{"formula": "NiAg3", "sg": "P4/mmm, no. 123", "xc": "WC", "computed bandgap energy [eV]": 0.00}
{"formula": "AgGeSb", "sg": "P63mc, no. 186", "case": "lattice parameters set to NaGeSb values", "xc": "DFT (r2SCAN)", "computed bandgap energy [eV]": 0.00}
{"formula": "Cd2Al2S2Se3", "sg": "P-3m1, no. 164", "case": "lattice parameters set to Mg2Al2S2Se3 values", "xc": "HSE06+D3", "computed bandgap energy [eV]": 1.43}
{"formula": "NaGaSbH", "sg": "P3m1", "xc": "DD-RSH-CAM", "computed bandgap energy [eV]": 1.44}
{"formula": "HfRuTe", "sg": "F-43m, no. 216", "xc": "TASK", "computed bandgap energy [eV]": 0.86}
{"formula": "Cu2NiIn", "sg": "P4/mmm", "xc": "PBEsol+SOC", "computed bandgap energy [eV]": 0.00}
{"formula": "ScAgCuIn", "sg": "F-43m, no. 216", "xc": "DFT (PBEsol)", "computed bandgap energy [eV]": 0.00}
{"formula": "La2RuGe", "sg": "Amm2, no. 38", "xc": "hybrid DFT (HSE06)", "computed bandgap energy [eV]": 0.00}
{"formula": "Mo4SiC2P", "sg": "P-6m2, no. 187", "xc": "hybrid DFT (HSE06)", "computed bandgap energy [eV]": 0.00}
{"formula": "Zr2VC3", "sg": "P-3m1", "xc": "mBEEF", "computed bandgap energy [eV]": 0.00}
{"formula": "TaPd2Pt", "sg": "P4/mmm, no. 123", "case": "lattice parameters set to VPd2Pt values", "xc": "hybrid DFT (HSE06)", "computed bandgap energy [eV]": 0.00}
{"formula": "Ag5Sn", "sg": "P-62m, no. 189", "xc": "optB88-vdW", "computed bandgap energy [eV]": 0.00}
{"formula": "NbRh", "sg": "P4/mmm", "case": "+3.6% shear strain between [100] and [001]", "measured": "unstrained NbRh (L1_0, P4/mmm): band gap = 0 eV (a metal, no gap)", "xc": "SCAN", "computed bandgap energy [eV]": 0.00}
{"formula": "Mg2PdAg", "sg": "P4/mmm", "xc": "DFT (r2SCAN)", "computed bandgap energy [eV]": 0.00}
{"formula": "Ge5Si3C2", "sg": "R3m", "xc": "HSE03", "computed bandgap energy [eV]": 0.00}
{"formula": "TaRhRuCu", "sg": "F-43m, no. 216", "xc": "DFT (r2SCAN)", "computed bandgap energy [eV]": 0.00}
{"formula": "KYIn2I6", "sg": "R3, no. 146", "xc": "BEEF-vdW", "computed bandgap energy [eV]": 2.82}
{"formula": "ordered Sn0.125Ge0.125Si0.75", "sg": "Pm, no. 6", "xc": "PBEsol+SOC", "computed bandgap energy [eV]": 0.00}
{"formula": "BaPtAlSn2", "sg": "Imm2, no. 44", "xc": "r2SCAN+SOC", "computed bandgap energy [eV]": 0.00}
{"formula": "Zn2ScGa3O8", "sg": "R-3m, no. 166", "case": "lattice parameters set to Zn2AlGa3O8 values", "xc": "M06-SX", "computed bandgap energy [eV]": 5.30}
{"formula": "CuAlO2", "sg": "Pna21, no. 33", "xc": "DD-r2SCANH", "computed bandgap energy [eV]": 2.61}
{"formula": "LaPdGaZn", "sg": "R3m, no. 160", "xc": "HISS", "computed bandgap energy [eV]": 0.00}
{"formula": "Ta3PtB4", "sg": "Pmmm, no. 47", "xc": "WC", "computed bandgap energy [eV]": 0.00}
{"formula": "NaO4Cl", "sg": "I-42m, no. 121", "xc": "DFT (PBEsol)", "computed bandgap energy [eV]": 5.60}
{"formula": "Sn7GeAs8Se8", "sg": "P2, no. 3", "case": "at a pressure of 3 GPa", "xc": "HSE06+D3(BJ)", "computed bandgap energy [eV]": 1.64}
{"formula": "InGa3P3As", "sg": "R3m, no. 160", "case": "-1.5% biaxial strain parallel to (0001), zero out-of-plane strain", "xc": "LAK", "computed bandgap energy [eV]": 1.24}
{"formula": "zincblende MgTe", "case": "uniaxial ε_[110] = +2.4%, ε_⊥ = 0", "measured": "unstrained MgTe (F-43m): band gap = 3.6 eV", "xc": "LC-ωPBE", "computed bandgap energy [eV]": 7.66}
{"formula": "orthorhombic HgO", "measured": "band gap = 2.19 eV (powder, photoconductivity)", "xc": "HSE06+D3(BJ)", "computed bandgap energy [eV]": 2.16}
{"formula": "CrWSi4", "sg": "F222, no. 22", "xc": "DFT (r2SCAN)", "computed bandgap energy [eV]": 0.00}
{"formula": "CrMo2Os6Si3", "sg": "Immm, no. 71", "case": "lattice parameters set to CrMo2Fe6Si3 values", "xc": "hybrid DFT (HSE06)", "computed bandgap energy [eV]": 0.00}
{"formula": "TiCoSi", "sg": "P-62m, no. 189", "case": "+1.2% axial strain in the [11-20] direction", "xc": "OFR2", "computed bandgap energy [eV]": 0.00}
{"formula": "Cd3Zn2Se2Te3", "sg": "R3m, no. 160", "xc": "WC", "computed bandgap energy [eV]": 0.22}